Computed values

DFT (LDA) run on PbSe2SnTe [R3m], 2D form, 3-layer finished: density of states within about 0.2 eV of the Fermi energy = 0.432 states/eV per atom
PBE+D3(BJ) run on L12 Ag3In, neutral In-site vacancy (V_In), 32-atom supercell (remark: doubtful) finished: density of states within about 0.4 eV of the Fermi energy = 0.298 states/eV per atom
DFT-r2SCAN run on K3AuGe4 [Pmmn] finished: a-axis lattice constant = 6.690 Å, b lattice parameter = 11.89 Å, length of lattice vector c = 6.098 Å, density ρ = 4.140 g/cm3, average nearest-neighbour interatomic distance = 2.840 Å, mean bond length at the Ge site for 4-fold coordination = 2.611 Å [observed: a = 6.655, b = 11.911, c = 6.081 Å (diffraction, on the paper's own axes)]
DFT-PBE run on TiSnP2N6 [Imm2] (remark: doubtful) finished: low-frequency dielectric constant = 14.7
RPBE run on CsO [Immm] finished: volume per atom = 29.9 Å^3/atom [observed: volume 26.11 Å³/atom (diffraction)]
DFT-PBEsol run on ordered Mg0.5Hg0.5S [P-4m2] (remark: doubtful) finished: low-frequency dielectric constant = 12.1
DFT-r2SCAN run on ordered Ge0.4Si0.6 [P-1], substitutional Sb on the Ge site (Sb_Ge) (next to 2 Ge and 2 Si), on 1 of 16 sublattice sites finished: a-axis lattice constant = 3.910 Å, b lattice parameter = 5.553 Å, length of lattice vector c = 10.37 Å, ⟨dNN⟩ (dopant site, 4-fold coordination) = 2.608 Å, atomic volume change ΔΩ/Ω0 = 0.928 %
DFT-r2SCAN run on Pd2SiGe [P21], (001) surface, 10.7 Å film finished: density of states within about 0.2 eV of the Fermi energy = 0.269 states/eV per atom
MACE-MPA-0 (machine-learned potential) run on OS3Yb4 [Pm-3m] finished: E_form = -2.26 eV atom⁻¹
DFT-r2SCAN run on ordered Sb2Se0.5Te2.5 [P-1], substitutional Ge on the Sb site (Ge_Sb) (next to 2 Se and 4 Te), on 1 of 12 sublattice sites (remark: doubtful) finished: substitution energy = 0.38 eV
DFT (LDA) run on delta-WN [P-6m2], (11-20) surface, 14.2 Å film finished: work function = 4.77 eV [observed: WN (phase not stated): work function 5 eV (capacitor top electrode material)]
WC run on ordered Al0.5In0.5N [R-3m] finished: theoretical band gap Eg = 2.10 eV [observed: Al0.5In0.5N (alloy, wurtzite, P63mc): optical gap 2.56 eV (film, sputtered on sapphire, degenerate n-type 10^20-10^21 cm-3, Burstein-Moss shifted)]
DFT-PBE run on AlInO3 [R3c] finished: VRH shear modulus G = 95.14 GPa, Young's modulus (Voigt–Reuss–Hill average) = 240.7 GPa, elastic stiffness constant C11 = 353.0 GPa, elastic stiffness constant C12 = 144.7 GPa, elastic stiffness constant C13 = 84.75 GPa
MS2 run on Cu3Au-type Au3Li finished: average vF = 8.186 10⁵ m/s
PBE+D3(BJ) run on InP3 [R-3m] finished: density of states within about 0.4 eV of the Fermi energy = 0.137 states/eV per atom
vdW-DF-cx run on GeSSb2Te3 [R3m] finished: volume per atom = 28.1 Å^3/atom